Computed values

formula & case & functional & result & measured \\
\hline
wurtzite boron nitride & -2% biaxial strain in the (10-10) plane & r2SCAN meta-GGA & calculated E$_{gap}$ 5.60 eV & unstrained BN (phase not stated): band gap = 5.9 eV (298 K) \\
ε-zirconium dihydride & at 10 GPa & r2SCAN meta-GGA & mean atomic volume 8.6 Å^3/atom & ZrH2 (I4/mmm) at ambient pressure: volume = 9.13 Å³/atom (diffraction) \\